Simulation summary

When a neutral S antisite on the Pt site (S_Pt) in HfPtS2Se2 in No. 6 (24-atom cell, chemical potentials of the pure elements) is calculated with r2SCAN+D3(BJ), the formation energy is 2.28 eV.
We ran WC on MoTaS2Se2 in No. 156 and found that its density of states within about 0.4 eV of the Fermi level is 0.355 states/eV per atom.
Experimentally, ZnS (phase not stated) has an ionisation energy of 7.5 eV (photothreshold). We ran LDA on the (11-20) surface of 15R-ZnS in No. 160 (3.8 Å thick layer) and found that its ionization energy is 6.20 eV.
When SrMg2N2 in No. 164 is calculated with HSE06, the calculated widest gap near the Fermi level is 2.760 eV and the calculated gap between filled and empty levels is 2.760 eV.
We ran PBE+D3(BJ) on a neutral Br-on-I antisite (site 1 of 3) in Bi2BrI5 in Cm (24-atom cell) and found that its mean outward shift of the defect site's first shell of neighbours is -0.021 Å and its largest shift of a host atom is 0.084 Å.
We ran rev-vdW-DF2 on the (1 0 0) surface of HfTiN2 in No. 129 (4.7 Å thick layer) and found that its work function is 3.77 eV.
As measured, NiPS3 (C2/m) has an ordered moment of 1.05 μB (monoclinic layered honeycomb, for Ni, quoted from earlier experiment). We ran PBE+D3(BJ) on NiPS3 in C2/m and found that its largest spin moment on one atom is 1.078 μB.
We ran PBEsol on NaH2AlCO5 in No. 74 and found that its calculated widest gap near the Fermi level is 5.235 eV and its calculated gap between filled and empty levels is 5.235 eV.